Within PBEsol, GeSiCSn in Pmm2 (at 1.5 GPa) is found to have a lattice constant a of 3.220 Å, a cell length b of 3.951 Å, a c-axis length of 5.516 Å, a ρ of 5.477 g/cm^3, a ⟨dNN⟩ of 2.102 Å and a smallest first-neighbour distance of carbon of 1.895 Å. Within r²SCAN, ThCr2Si2-type SrPd2Sb2 is found to have a heat of formation of -0.82 eV atom⁻¹. Cd3GaC in Pm-3m was studied in PBEsol, where its density of states within about 0.2 eV of the Fermi energy equals 0.375 states/eV per atom. marcasite-type RuSb2 in Pnnm was studied in HSE06, where its calculated Eg equals 0.53 eV. Measurements on it find a band gap of 0.33 eV (electrical transport). Ag2Cu3NiSn2 in R3m was studied in LDA (remark: doubtful: it includes the strain energy of another functional's geometry), where its heat of formation equals 0.13 eV atom⁻¹. Within PBE, Ta2O5 in Cmmm (+1.5% biaxial strain in the (001) plane) is found to have a directionally averaged hole effective mass (harmonic mean) of 2.264 mₑ, an E(ε) − E(0) of 10.06 meV atom⁻¹ and an average in-plane normal stress (+ tensile, − compressive) of 7.667 GPa. GeSi3O8 in Immm (+0.75% biaxial strain in the (001) plane) was studied in rigid-ion Morse (force field), where its E(ε) − E(0) equals 1.993 meV atom⁻¹ and its average in-plane normal stress (+ tensile, − compressive) equals 4.876 GPa. W4PI in P4mm was studied in rev-vdW-DF2, where its lattice constant a equals 3.217 Å, its c-axis length equals 10.55 Å, its ρ equals 13.58 g/cm^3 and its ⟨dNN⟩ equals 2.709 Å. wurtzite AlN in P63mc (at 6 GPa) was studied in MEAM (force field), where its atomic volume equals 10.2 Å³ per atom. Measurements on AlN (P63mc) at ambient pressure find a volume of 10.43 Å³/atom (diffraction). Within PBEsol, SrMn2As2 in P-3m1 (remark: not the ground state) is found to have a lattice constant a of 3.948 Å, a c-axis length of 7.269 Å, a ρ of 5.879 g/cm^3 and a ⟨dNN⟩ of 2.505 Å. PbSnS2 in P3m1 was studied in r²SCAN, where its calculated minimum direct band gap equals 1.145 eV. Mn5Fe5B4Si2 in Cm (-1% biaxial strain in the (001) plane) was studied in PBEsol, where its density of states within about 0.4 eV of the Fermi energy equals 0.860 states/eV per atom, its electron spin polarization in an energy window around EF equals -5.03 %, its largest on-site spin moment equals 1.794 Bohr magnetons, its E(ε) − E(0) equals 2.567 meV atom⁻¹ and its average in-plane normal stress (+ tensile, − compressive) equals -4.087 GPa. PtNiGeSi in P4mm was studied in PET-OMat-S (machine-learned potential), where its atomic volume equals 14.2 Å³ per atom. Ti3CrMo2N6 in P-6 (+1.5% biaxial strain in the (0001) plane) was studied in PBEsol, where its atomic volume equals 10.2 Å³ per atom. InF3 in Pnma was studied in PBEsol, where its ρ equals 6.187 g/cm^3, its ⟨dNN⟩ equals 2.109 Å, its lattice constant a equals 5.649 Å, its cell length b equals 6.851 Å, its c-axis length equals 4.766 Å and its In-site bond length averaged over the 9 nearest neighbours equals 2.305 Å. When InF3 (hexagonal, R-3c) is measured, the density is 4.39 g/cm³ (298 K). An atomically thin sheet of WSSe was studied in r²SCAN (remark: doubtful), where its valence band maximum below the vacuum level equals 6.01 eV. Within MACE-MPA-0 (machine-learned potential), sphalerite-type CdSe (+1% biaxial strain in the (001) plane) (remark: without LO-TO splitting) is found to have a maximum zone-center phonon frequency (no LO-TO splitting) of 146 cm-1. In the lab, unstrained CdSe (zincblende, F-43m) shows a zone-centre TO phonon of 169 cm⁻¹ (300 K). Hg2SSe in P-4m2 (+1% uniaxial strain along [001], other dimensions held) was studied in Stillinger-Weber (force field) (remark: without LO-TO splitting), where its maximum zone-center phonon frequency (no LO-TO splitting) equals 335 cm-1. NaAuAs in P6_3/mmc was studied in r²SCAN, where its density of states within about 0.2 eV of the Fermi energy equals 0.558 states/eV per atom. Ca2TiRuO6 in P4/mmm was studied in MACE-MPA-0 (machine-learned potential), where its elastic stiffness coefficient c44 equals 55.86 GPa, its Poisson's ratio (Voigt–Reuss–Hill average) equals 0.328, its vL (polycrystal) equals 7.696 km/s, its isotropic aggregate VS equals 3.893 km/s and its θD from the mean sound velocity equals 568.5 K. Within PBE, an atomically thin sheet of GeAsSe (+2% uniaxial strain in its plane, at right angles to a shortest lattice vector, other dimensions held) is found to have a CBM depth below vacuum of 3.99 eV. Within PBEsol, CoCr2O4 in F-43m (-2.25% biaxial strain in the (111) plane) is found to have a net magnetic moment μ of 0.85 μ_B/atom. Experimentally, unstrained CoCr2O4 (spinel, Fd-3m) has a saturation moment per atom of 0.0257 μB (0 K). B20 PtAl in P2_13 (at 4 GPa) was studied in MACE-MPA-0 (machine-learned potential), where its atomic volume equals 14.4 Å³ per atom. Within PBE+U, EuCo6Sn6 in P6/mmm is found to have an atomic volume of 16.9 Å³ per atom.